Crystal  Symmetry  System  Theory  Volume per atom [A^3/atom]  measured
Ag2CdSiS4  I-42m, #121  -  r2SCAN+rVV10  21.9  -
Mn4FeGa  Cmmm, #65  -  r2SCAN meta-GGA  13.7  -
orthorhombic Ni2Si  -  -  r2SCAN meta-GGA  10.7  volume 10.87 Å³/atom (diffraction)
Mg36TcIr17  P4/mmm, #123  NSP calculation  r2SCAN meta-GGA  16.5  -
Ba3OsN3  P63/m, #176  -  r2SCAN+rVV10  22.9  -
LiSb2Te4  R-3m, #166  -  r2SCAN+rVV10  29.8  -
KAg2SbS4  I-42m, #121  -  HSEsol  24.8  volume 25.01 Å³/atom (diffraction)
SrCa2Ag  Cmcm, #63  -  r2SCAN meta-GGA  37.0  -
Mn3Al5  P4/mmm, #123  NSP calculation  r2SCAN meta-GGA  12.7  -
CeCu4Al8  I4/mmm, #139  -  r2SCAN+rVV10  15.2  -
orthorhombic K3SbS4  -  -  r2SCAN+rVV10  28.4  volume 29.12 Å³/atom (diffraction)
Mg31Ru32GaP32  Cm, #8  -  r2SCAN meta-GGA  14.6  -